Simulation summary

Calculations on a sheet of SnGeS2Se2 with MS2 (remark: doubtful) yield an electron affinity of 5.69 eV.
With PET-OMat-S (machine-learned potential), we obtain for Si₆GeC₅ (Pm, No. 6) a formation energy of 0.31 eV per atom.
With DFT (PBE), we obtain for the (101̄0) face of δ-AuSn (P6₃/mmc, No. 194) (15.0 Å slab) a density of states within about 0.2 eV of the Fermi level of 0.438 states/eV per atom.
Calculations on ordered Cd₀.₈Zn₀.₂S (Cm, No. 8) with Stillinger-Weber (force field) yield a bulk modulus of 63 GPa.
Calculations on the (110) face of ordered Mg₀.₅Cd₀.₅Se (I4̄2d, No. 122) (4.2 Å slab) with DFT (PBE) (remark: doubtful: it includes the strain energy of another functional's geometry) yield a surface energy of 0.35 J/m².
With DFT-LDA, we obtain for a neutral W vacancy (next to 2 Ge and 4 Si) in W2SiGe (Pmm2) (32-atom cell, from the pure elements) (remark: doubtful: it includes the strain energy of another functional's geometry) a formation energy of 2.35 eV.
With PET-OMat-S (machine-learned potential), we obtain for the point defect Ru_Co (site 5 of 6) in MnFeCo₆ (Pmm2, No. 25) (site fraction 1/24) a substitution energy of 0.23 eV.
Calculations on a sheet of 1T-SnSe2 (P-3m1) (3 layers) with DFT-LDA yield a calculated smallest direct gap of 0.787 eV. Measurements on bulk SnSe2 (P-3m1) find a smallest direct gap of 1.62 eV (optical measurement).
With CHGNet 0.3.0 (machine-learned potential), we obtain for the (110) face of rock-salt SnSe (6.3 Å slab) a surface energy of 0.16 J/m².
Calculations on half-Heusler MnPtSb with r2SCAN meta-GGA yield a density of states within about 0.4 eV of the Fermi level of 0.310 states/eV per atom and a largest spin moment on one atom of 4.122 μB. In the lab, it shows an ordered moment of 4.02 μB (half-Heusler, for Mn, spin moment only, XMCD sum rules).
Calculations on P substituting for Se (next to 3 Ti) in MoTiSe2Te2 (P3m1) (1 in 8) with r2SCAN+D3(BJ) yield a density of states within about 0.4 eV of the Fermi level of 0.300 states/eV per atom.
Calculations on the (112̄0) face of CdCuSe₂ (R3m, No. 160) (8.0 Å slab) with DFT (PBEsol) yield a density of states within about 0.2 eV of the Fermi level of 0.575 states/eV per atom.
Calculations on the point defect As_S (site 3 of 3) in ordered MoS₁.₅Se₀.₅ (P3m1, No. 156) (site fraction 1/12) with PBE+D3(BJ) yield a substitution energy of 1.85 eV.
With DFT (PBE), we obtain for the (110) surface of Fe3Co2Ni (P4/mmm) (6.1 Å film) a density of states within about 0.2 eV of the Fermi level of 0.771 states/eV per atom and a largest spin moment on one atom of 2.950 μB.
Calculations on Ga5P2As3 (Imm2) with PBEsol+D3(BJ) yield a hole mass (harmonic mean over directions) of 0.144 m_e.
Calculations on the point defect Si_Ge⁰ in ordered Ge₀.₁₂₅Si₀.₈₇₅ (R3, No. 146) (Si-rich case, periodic cell with 32 atoms) with DFT (PBEsol) yield a formation energy of 0.96 eV.